LDA+U gives delafossite LaCuO2 [R-3m, no. 166] a volume of 17.3 Å3/atom. In experiments on LaCuO2 (R-3m), the volume is 18.10 Å³/atom (diffraction).

r2SCAN predicts that AuSbS2 [P-1] has a volume of 27.6 Å3/atom.

SevenNet-l3i5 (machine-learned potential) predicts that Hf3TaO [R-3m, no. 166] has a volume of 17.3 Å3/atom.

HISS predicts that Rh2Pt4In5Sn3 [Pm, no. 6] has a volume of 20.5 Å3/atom.

r2SCAN predicts that GeSc2Te4 [I-4m2, no. 119] has a volume of 29.2 Å3/atom.

PBEsol gives Sc2MnRh3 [Cmmm, no. 65] a volume of 15.2 Å3/atom.

MACE-MPA-0 (machine-learned potential) predicts that Ba3FeSb2O6 [P-3m1] (remark: not the ground state) has a volume of 18.5 Å3/atom.

PBEsol gives AlB2-type WB2 [P6/mmm] a volume of 8.7 Å3/atom. Measurements on it find a volume of 8.03 Å³/atom (diffraction).

PET-OMAD-S (machine-learned potential) gives Y2Cu2Ga [Immm, no. 71] a volume of 18.9 Å3/atom.

MS1 gives Sc6As4TeS [C2/m, no. 12] a volume of 21.0 Å3/atom.

MACE-MPA-0 (machine-learned potential) gives Ti2Fe3Sb2 [R3m, no. 160] a volume of 15.0 Å3/atom.

MS-B86bl gives Pd2PtB2 [C2, no. 5] a volume of 12.0 Å3/atom.

r2SCAN+D3(BJ) gives PtCd4 [I4/m, no. 87] a volume of 18.5 Å3/atom.

PBEsol predicts that Ti3Sn [Cmcm, no. 63] has a volume of 17.3 Å3/atom.

SevenNet-0 (machine-learned potential) gives CaLaGeSn [C2, no. 5] a volume of 29.1 Å3/atom.

HSE06 gives RbZnI3 [C2/m, no. 12] a volume of 45.0 Å3/atom.